DFT results

When Zn2IrRu (space group Fm-3m, No. 225) is calculated with r2SCAN, the shear modulus is 54 GPa and the Young's modulus is 149 GPa.
We ran r2SCAN linear response, Monte Carlo on NiAs-type MnSe (space group P63/mmc, No. 194) and found that its Néel temperature by linear response is 480 K. Experiment gives MnSe (fcc Mn sublattice) a Néel temperature of 150 K (approximate).
We ran r2SCANh on TaBa3NaO6 (space group R-3c, No. 167) and found that its calculated band gap is 4.71 eV.
When MnCaKO4 (space group Cm, No. 8) is calculated with r2SCAN+U, the volume is 15.2 Å³ per atom.
We ran r2SCAN+rVV10 on GaNaRb2P2 (space group Ibam, No. 72) and found that its volume is 26.6 Å³ per atom.
We ran PBE on Co2ScSi2 (space group I4/mmm, No. 139) and found that its density is 5.32 g/cm³, its energy above competing phases is -39 meV/atom, its cohesive energy is 5.44 eV/atom and its states at Fermi level is 0.53 per eV per atom.
When In2Ag3Sr (space group P6/mmm, No. 191) is calculated with r2SCAN, the density is 7.55 g/cm³, the energy above competing phases is 57 meV/atom, the cohesive energy is 2.79 eV/atom and the states at Fermi level is 0.47 per eV per atom.
We ran r2SCAN on MnCa2SbO6 (space group P-1, No. 2) and found that its formation energy is -2.49 eV per atom.
When Bi2Ba3 (space group P-3m1, No. 164) is calculated with PBEsol, harmonic, the lowest optical phonon at Γ (negative if imaginary) by PBEsol is 49 cm⁻¹, the highest phonon at Γ without the LO shift by PBEsol is 96 cm⁻¹, the lowest phonon among the waves that double the cell (negative if imaginary) by PBEsol is 24 cm⁻¹, the most imaginary phonon (negative, or 0 if there is none) by PBEsol is 0 cm⁻¹, the top of the phonon spectrum by PBEsol is 104 cm⁻¹ and the mean phonon frequency by PBEsol is 65 cm⁻¹.
When ReO5P (space group P-1, No. 2) is calculated with r2SCAN, the magnetic moment is 0.00 μB per atom.
We ran r2SCAN on AlGa2Co4Mn (space group P4/mmm, No. 123) and found that its largest atomic moment is 3.22 μB, its magnetisation is 0.00 T, its size of the spin polarisation at Fermi level is 0.0 % and its lead of parallel spins over the best other order is -18 meV per magnetic atom.
When chalcopyrite InLiTe2 (space group I-42d, No. 122) is calculated with PBE, the volume is 34.1 Å³ per atom.
When Au3CsS2 (space group C2, No. 5) is calculated with HSEsol, the volume is 35.7 Å³ per atom. When Au3CsS2 (P-3m1) is measured, the volume is 28.11 Å³/atom (diffraction).
We ran PBEsol+DMFT at 600 K with a fixed double counting on Al2ZnMn2Si2 (space group I4/mmm, No. 139) (double counting: fixed, kelvin: 600) and found that its magnetic ions' share of the states at the poorer edge of the gap by DMFT, taken as 0 if there is no gap or a wide band sets it is 0.0 % and its mean lasting moment of the Mn atoms by DMFT is 0.0 μB.
We ran r2SCAN on TbHO (space group Pnma, No. 62) (remark: 4f moments left out) and found that its magnetic moment is 0.00 μB per atom.
We ran r2SCAN on TaNaO3 (space group Fddd, No. 70) and found that its formation energy is -2.81 eV per atom. When TaNaO3 (orthorhombic perovskite, Pnma) is measured, the formation enthalpy is -1378 kJ/mol (powder, 298 K, oxide melt solution calorimetry with thermochemical cycle).
When MnOF (space group Pmn21) is calculated with r2SCAN+rVV10, the calculated band gap is 0.19 eV.
We ran r2SCAN on Ni3SrO6 (space group C2/m, No. 12) and found that its formation energy is -1.50 eV per atom.
We ran PBE on CrGaB (space group Cmcm) and found that its volume is 10.5 Å³ per atom.
We ran r2SCAN+rVV10 on CuBeI3 (space group C2221) and found that its bulk modulus is 26 GPa.
We ran r2SCAN+rVV10 on VOF2·H2O (space group Cm, No. 8) and found that its volume is 10.8 Å³ per atom.
When RbPbI3 (space group Pnma) is calculated with r2SCAN, the density is 5.05 g/cm³, the energy above competing phases is -12 meV/atom and the cohesive energy is 2.64 eV/atom.
We ran r2SCAN+rVV10 on BaP3 (space group C2/m, No. 12) and found that its Debye mean of the sound speeds is 2.91 km/s, its highest sound speed in any direction is 4.99 km/s, its lowest sound speed in any direction is 2.37 km/s, its acoustic impedance of a polycrystal is 18.1 MRayl and its least lattice thermal conductivity at 300 K by Cahill's model is 0.61 W/(m K).
When CuMnHf2 (space group P4/mmm, No. 123) is calculated with r2SCAN, the volume is 17.3 Å³ per atom.
We ran r2SCAN on U4Co7Si6 (space group Im-3m) and found that its volume is 15.3 Å³ per atom.
We ran HSE06 on LiNaS (space group P4/nmm, No. 129) and found that its formation energy is -1.32 eV per atom.
When Sr3WO6 (space group R-3) is calculated with r2SCAN, the formation energy is -2.97 eV per atom.
We ran HSE06+D3 on HgCuSeI (space group P212121, No. 19) and found that its volume is 26.4 Å³ per atom.
When Tc3Nb3Cs2S6 (space group Pm, No. 6) is calculated with PBEsol, at 300 K with vibrations, the volume at 300 K with vibrations by PBEsol is 24.06 Å³ per atom.
We ran r2SCAN on Cu3Si (space group Pm-3m, No. 221) and found that its formation energy is -0.04 eV per atom. As measured, Cu3Si (phase not stated) has a formation enthalpy of -13.6 kJ/mol.
We ran r2SCAN on IrYSb (space group Pnma, No. 62) and found that its density is 10.51 g/cm³, its energy above competing phases is -19 meV/atom, its cohesive energy is 5.61 eV/atom and its states at Fermi level is 0.43 per eV per atom.
We ran r2SCAN+U on MnBr3 (space group R-3c, No. 167) and found that its density is 4.51 g/cm³, its energy above competing phases is 148 meV/atom and its states at Fermi level is 0.46 per eV per atom.